First-principles data

Crystal; Space group; Case; Functional; Remark; Result; experimental value
SnPtS2Se2; Cm; sheet, 4 layers; rVV10; doubtful; ionization potential 4.89 eV; -
beta-Y2Si2O7; -; Rh dopant on a Si site, substituted fraction x = 1/6; vdW-DF-C09; -; "net spin moment of the cell 1 μB; largest spin moment on one atom 0.545 μB"; -
Ba3Y2O6(101) surface; I4/mmm; thickness t = 12.8 Å; vdW-DF3-opt1; -; ionization potential 4.28 eV; -
ordered HfSn0.5Ge0.5O4; Pm; F dopant on an O site (site 5 of 8), substituted fraction x = 1/16; DFT (PBEsol); -; substitution energy 0.48 eV; -
CaFeSn3; I4mm; -; DFT (r2SCAN); doubtful: it includes the strain energy of another functional's geometry; energy of formation -0.11 eV per atom; -
Ag2CuPS4; I-4; As substituting for P, 1 in 4; DFT (r2SCAN); -; substitution energy 0.86 eV; -
BaRh2Si2; P21/c; (010) surface, 10.0 Å film; DFT (r2SCAN); -; "mean distance to the nearest neighbour 2.494 Å; distance between the film's outermost nuclei 8.824 Å; shortest distance between two atoms 2.250 Å"; -
BaIr2Ga9; P6/mmm; Ru substituting for Ir, 1 in 4; SG4; doubtful: it includes the strain energy of another functional's geometry; substitution energy 0.18 eV; -
CrAlSe3; Cmc2_1; -; vdW-DF-cx; -; largest spin moment on one atom 2.995 μB; -
Sr2MgIr3Sb4; C222; Fe dopant on an Ir site (4-fold site), substituted fraction x = 1/9; DFT (r2SCAN); -; "density of states within about 0.4 eV of the Fermi level 0.434 states/eV per atom; spin polarisation near the Fermi level -6.00 %; net spin moment of the cell 3.26 μB; largest spin moment on one atom 3.106 μB"; -
ScNi2Sb; P63/mmc; (10-10) surface, 10.9 Å film; hybrid DFT (HSE06); -; density of states within about 0.2 eV of the Fermi level 0.421 states/eV per atom; -
W3Mo3Al2; R32; Ge substituting for Al, 1 in 8; DFT (PBEsol); -; substitution energy 0.25 eV; -
CoTeMoO6; P2_12_12; -; hybrid DFT (HSE06); not the ground state; "hole mass (harmonic mean over directions) 4.479 m_e; largest spin moment on one atom 2.705 μB"; ordered moment = 3.59 μB (for Co, 2 K, powder neutron diffraction)
NaLuO2; R-3m; -; hybrid DFT (HSE06); -; calculated band gap 5.60 eV; -
Ta2W6NbMo; Amm2; -; DFT (r2SCAN); -; energy of formation -0.07 eV per atom; -
Ca2RhNi3Sb4; P-4m2; -; DFT (r2SCAN); -; density of states within about 0.4 eV of the Fermi level 0.576 states/eV per atom; -
InSiTe3; -; free-standing 2D crystal; DFT (LDA); -; ionization potential 5.47 eV; -
Hg3Se2Te; Cc; -; DFT (PBEsol); -; bulk modulus 48 GPa; -
ordered InTe0.5Se0.375S0.125; P3m1; -; HSE06+D3(BJ); -; "calculated widest gap near the Fermi level 0.437 eV; calculated gap between filled and empty levels 0.437 eV"; -
TiCo2Sn; P4/mmm; (110) surface, 4.3 Å film; DFT (PBEsol); -; "mean distance to the nearest neighbour 2.392 Å; distance between the film's outermost nuclei 2.881 Å; shortest distance between two atoms 2.307 Å"; -
Ti2NbIn; Fm-3m; (110) surface, 11.6 Å film; hybrid DFT (HSE06); doubtful: it includes the strain energy of another functional's geometry; surface energy 1.90 J/m²; -
Sr3Bi2(11-20) surface; P-3m1; thickness t = 14.1 Å; HSEsol; -; ionization potential 3.48 eV; -
Ti3Nb; Amm2; -; DFT (PBEsol); -; volume 16.8 Å³ per atom; -
TiRh4ZnInGa; I-4m2; -; DFT (r2SCAN); -; "density of states within about 0.4 eV of the Fermi level 0.356 states/eV per atom; energy of mixing from TiRh4Zn2Ga and TiRh4In2Ga in the P4/mmm structure 1.865 meV/atom"; -
Ba2Cu2O3; -; (100) film, about 13 Å thick (on the ordered crystal's own axes), with Pb for the outermost Ba; DFT (PBEsol); -; "mean distance to the nearest neighbour 1.964 Å; height between the outermost atoms 10.09 Å; distance from a replaced site to the nearest atom of the rest of the film 2.359 Å"; -
PrRuGe; P4/nmm; -; PET-OMat-S (machine-learned potential); -; volume 21.7 Å³ per atom; -
ordered In0.6Al0.4As0.2Sb0.8; I-4m2; -; PET-MAD-S 1.6 (machine-learned potential); -; bulk modulus 49 GPa; -
Pt4CuAl7; R3m; neutral O at an interstitial site, 48 atoms per supercell; AM05; -; density of states within about 0.4 eV of the Fermi level 0.378 states/eV per atom; -
Y3RhPd2InSn2; Cm; -; DFT (r2SCAN); -; "lattice constant a 7.699 Å; lattice constant b 13.39 Å; lattice constant c 3.739 Å"; -
MgCd2STe2; Imm2; -; DFT (PBEsol); -; calculated band gap 1.02 eV; -
FeCu4SeS3; Cm; -; DFT (PBEsol); -; net moment 0.44 μB per atom; -
Cs2LiIrBr6; P-3m1; (11-20) surface, 7.4 Å film; hybrid DFT (HSE06); -; surface energy 0.13 J/m²; -